Calculated properties

| formula | space group | system | theory | remark | result | measured |
|---|---|---|---|---|---|---|
| Tl3AsSe3 | R3m | - | HSE06@PBE | - | calculated largest energy gap near the Fermi level 1.303 eV; calculated gap between the highest occupied and lowest unoccupied levels 1.303 eV | band gap 1.3 eV |
| potassium platinum carbide (K2PtC2) | P-3m1, #164 | Co_Pt defect, 1 in every 6 substituted | PBE0 | doubtful: the moment doesn't fit the electron count, so bands are partly filled on this k-mesh | calculated largest energy gap near the Fermi level 1.387 eV; calculated gap between the highest occupied and lowest unoccupied levels 0.000 eV; total magnetization of the cell 2.5 Bohr magnetons; maximum local spin moment 1.930 Bohr magnetons | - |
| C2 Si1 Ti1 | P1, #1 | - | hybrid DFT (HSE06) | - | calculated largest energy gap near the Fermi level 1.213 eV; calculated gap between the highest occupied and lowest unoccupied levels 1.213 eV | - |
| ordered W0.75Mo0.25S2 | P-6m2, #187 | - | r2SCAN+D3(BJ)-ATM | - | calculated largest energy gap near the Fermi level 0.954 eV; calculated gap between the highest occupied and lowest unoccupied levels 0.954 eV | W0.75Mo0.25S2 (alloy, P63/mmc): optical gap 1.9 eV (1 layer, reflectance contrast at room temperature) |
| lead sulfide (PbS2) | Ibam, #72 | with +1% equibiaxial strain applied parallel to (100) | LAK | - | calculated largest energy gap near the Fermi level 0.690 eV; calculated gap between the highest occupied and lowest unoccupied levels 0.690 eV | - |
| Hf1 O4 Si1 | F-43m, #216 | Bi_Hf defect, 1 in every 4 substituted | HSE06@PBE | - | calculated largest energy gap near the Fermi level 3.945 eV; calculated gap between the highest occupied and lowest unoccupied levels 1.553 eV; total magnetization of the cell 1 Bohr magnetons; maximum local spin moment 0.140 Bohr magnetons | undoped Hf1 O4 Si1 (amorphous): band gap 6.0 eV |
| Hf2SnPtS8 | P2/m | - | LAK | - | calculated largest energy gap near the Fermi level 1.207 eV; calculated gap between the highest occupied and lowest unoccupied levels 1.207 eV | - |
| Li4TiO4 | Cmcm | neutral Ti vacancy, 36-atom cell | vdW-DF-cx | - | calculated largest energy gap near the Fermi level 3.643 eV; calculated gap between the highest occupied and lowest unoccupied levels 0.119 eV | - |
| ordered Hf0.75Zr0.25O2 | Pmm2, #25 | - | B3LYP | - | calculated largest energy gap near the Fermi level 6.389 eV; calculated gap between the highest occupied and lowest unoccupied levels 6.389 eV | - |
| La3YO6 | P3m1 | - | r2SCAN+rVV10 | - | calculated largest energy gap near the Fermi level 4.282 eV; calculated gap between the highest occupied and lowest unoccupied levels 4.282 eV | - |
| 4H-ZnS | - | Va_S[0] defect (site 1 of 2), +2.4% biaxial strain in the (0001) plane, 32-atom supercell | HSEsol | - | calculated largest energy gap near the Fermi level 2.286 eV; calculated gap between the highest occupied and lowest unoccupied levels 2.286 eV | undoped ZnS (4H, P63mc): band gap 3.85 eV |
| ordered Ge1.5Si1.5N4 | R-3m, #166 | - | PBE0@PBE | - | calculated largest energy gap near the Fermi level 3.510 eV; calculated gap between the highest occupied and lowest unoccupied levels 3.510 eV | - |
| kyanite (Al2SiO5) | - | Cd_Al defect (site 3 of 4), 1 in every 8 substituted | DFT (r2SCAN) | - | calculated largest energy gap near the Fermi level 5.236 eV; calculated gap between the highest occupied and lowest unoccupied levels 0.250 eV | undoped Al2SiO5 (kyanite, P-1): band gap 9.4 eV (300 K, normal-incidence specular reflectance) |
| Ga2SeS | P-6m2 | Br substituting for S, 12.5% Br | DFT (LDA) | doubtful: the moment doesn't fit the electron count, so bands are partly filled on this k-mesh | calculated largest energy gap near the Fermi level 0.328 eV; calculated gap between the highest occupied and lowest unoccupied levels 0.000 eV | - |
| HfZrTi2O8 | Imm2 | Bi substituting for Ti (site 2 of 2), 1 in 6 | revTPSS | - | calculated largest energy gap near the Fermi level 0.980 eV; calculated gap between the highest occupied and lowest unoccupied levels 0.000 eV | - |
| ordered AlP0.5As0.5 | R3m, #160 | Va_As[0] defect, in-plane biaxial strain of +1.2%, (0001) orientation (pseudocubic {111}), 52-atom simulation cell | DFT-PBEsol | - | calculated largest energy gap near the Fermi level 1.098 eV | - |
| B1 Be2 Cs1 F2 O3 | R32, #155 | - | HSE03 | - | calculated largest energy gap near the Fermi level 7.556 eV; calculated gap between the highest occupied and lowest unoccupied levels 7.556 eV | optical gap 8.23 eV (UV absorption edge) |
| WMoSeTe3 | P3m1 | - | DFT-PBE | - | calculated largest energy gap near the Fermi level 0.632 eV; calculated gap between the highest occupied and lowest unoccupied levels 0.632 eV | - |
| barium lead titanium oxide (Ba2PbTiO6) | Cm, #8 | O_i[0] defect, 30-atom supercell | RPBE | - | calculated largest energy gap near the Fermi level 0.266 eV; calculated gap between the highest occupied and lowest unoccupied levels 0.252 eV | - |
| magnesium zinc oxide (MgZn5O6) | P31m, #157 | Ga_Zn defect (site 2 of 2), 1 in every 15 substituted | mBJ | - | calculated largest energy gap near the Fermi level 2.620 eV; calculated gap between the highest occupied and lowest unoccupied levels 0.000 eV | - |
| ordered Ga0.5Al0.5N | P3m1, #156 | Cu_i[0] defect, +2% biaxial strain in the (0001) plane, 32-atom supercell | DFT (r2SCAN) | - | calculated largest energy gap near the Fermi level 2.598 eV; calculated gap between the highest occupied and lowest unoccupied levels 0.000 eV | - |
| 4H-SiC | P63mc | Al substituting for Si (site 1 of 2), 1 in 16 | DFT-PBE | - | calculated largest energy gap near the Fermi level 2.040 eV; calculated gap between the highest occupied and lowest unoccupied levels 0.000 eV | undoped SiC (4H polytype, P63mc): band gap 3.26 eV |
| indium aluminum arsenide (InAl2As3) | P3m1, #156 | Si_Al defect (site 2 of 2), 1 in every 8 substituted | hybrid DFT (HSE06) | - | calculated largest energy gap near the Fermi level 0.729 eV; calculated gap between the highest occupied and lowest unoccupied levels 0.000 eV | - |
| Li6Cl5Br | P2/m | F substituting for Cl (site 2 of 3), 1 in 10 | HSE06@PBE | - | calculated largest energy gap near the Fermi level 5.961 eV; calculated gap between the highest occupied and lowest unoccupied levels 5.961 eV | - |